DFT results

* monoclinic Ba₂HgAsBi (space group Cc), V(As)[0] center, 30-atom supercell, referenced to the pure elements: TM (remark: doubtful: it includes the strain energy of another functional's geometry) energy of formation 1.56 eV
* monoclinic MgGa₅ (space group C2/m), Bᵢ[0] center, 36-site supercell, μ_Mg at the Mg-rich limit: PBEsol energy of formation 1.40 eV
* YFe2Ge2 (space group I4/mmm): PBEsol magnetic moment 0.22 μB per atom
* monoclinic FePd₂Ni₆(010) slab (space group C2/m), 3.6 Å thick film: HSE03 (remark: doubtful: it includes the strain energy of another functional's geometry) E_surf 1.57 J/m^2
* monoclinic SrPd₃P (space group Pm): r2SCAN+rVV10 average DOS within approximately ±0.4 eV of the Fermi level 0.371 states/eV per atom
* tetragonal TaPt₈(110) slab (space group I4/mmm), 5.9 Å thick film: HSE06 average DOS within approximately ±0.2 eV of the Fermi level 0.580 states/eV per atom
* orthorhombic Co₂Pt₂Cu₅ (space group Imm2): mBEEF (remark: doubtful: it includes the strain energy of another functional's geometry) formation energy from the elements -0.06 eV per atom
* rhombohedral CaHgI₂(112̄0) slab (space group R3̄m), 19.7 Å thick film: N12 electron affinity (EA) 2.34 eV
* La6IrTe2 (space group P31m), Se substituting for Te, 1 in 6: rev-vdW-DF2 (remark: doubtful: it includes the strain energy of another functional's geometry) ΔE_sub -0.35 eV
* monoclinic Si₂S₃Se (space group Cm): HSE06+D3 a-axis lattice constant 11.65 Å, cell length b 5.605 Å, c 5.656 Å
* tetragonal Sc₂Cu₂In(100) slab (space group P4/mbm), 14.3 Å thick film: r2SCAN E_surf 1.58 J/m^2
* NiAs-type MgSe(112̄0) slab, 11.5 Å thick film: HSE06 computed smallest direct gap 3.171 eV; vs lab value: bulk MgSe (zinc blende, F-43m): band gap 4.05 eV (300 K)
* tetragonal Ba₂MgAg₃Zn₄ (space group P4̄m2), Znᵢ[0] center, 30-atom supercell, referenced to the pure elements: r2SCAN (remark: doubtful) energy of formation 0.34 eV
* MgSiO3 post-perovskite (space group Cmcm), Re substituting for Mg, 25% Re: r2SCAN (remark: doubtful: two programs disagree under PBEsol) largest local spin magnetic moment μ_spin 0.543 μB
* tetragonal Ti₄Co₅Ag(101) slab (space group P4/mmm), 11.7 Å thick film: r2SCAN (remark: doubtful) E_surf 1.74 J/m^2
* orthorhombic IrNi₂CuAl₄ (space group Pmm2), Cu(Ir)[0] center (next to 8 Al, 3 Cu and 3 Ir), simulation box of 32 atoms: PBEsol average DOS within approximately ±0.4 eV of the Fermi level 0.326 states/eV per atom
* hexagonal Mg₁₄CuBi (space group P6̄m2), Li(Mg) center (next to 12 Mg), 1-in-28 replacement: SCAN (remark: doubtful: it includes the strain energy of another functional's geometry) ΔE_sub -0.23 eV
* famatinite-type InGa₃N₄(100) slab, 9.3 Å thick film: r2SCAN+rVV10 (remark: doubtful: it includes the strain energy of another functional's geometry) E_surf 2.54 J/m^2
* cubic Ti₃Sb(111) slab (space group Pm3̄m), 4.7 Å thick film: LDA (VWN)+SOC computed E_gap 0.00 eV; vs lab value: bulk Ti3Sb (Pm-3n): band gap 0 eV (a metal, no gap)
* orthorhombic YScRhPd (space group Imm2): HSE06 average DOS within approximately ±0.4 eV of the Fermi level 0.459 states/eV per atom, formation energy referenced to the Fm3̄m phases of Sc₂RhPd and Y₂RhPd 36.90 meV per atom
* orthorhombic LaRh₆In₅ (space group Cmmm): r2SCAN formation energy from the elements -0.55 eV per atom
* AuSn3Sb (space group P21/c): PET-OMat-S (machine-learned potential) cell volume per atom 28.5 A^3/atom
* cubic ZnIn₂ (space group Fm3̄m), Hg(In) center, 1-in-16 replacement: r2SCAN (remark: doubtful) average DOS within approximately ±0.4 eV of the Fermi level 0.328 states/eV per atom
* MoPt6Pd (space group P4/mmm), Cu substituting for Pt (next to 4 Pd and 8 Pt), 1 in 24: PET-MAD-S 1.6 (machine-learned potential) ΔE_sub 0.05 eV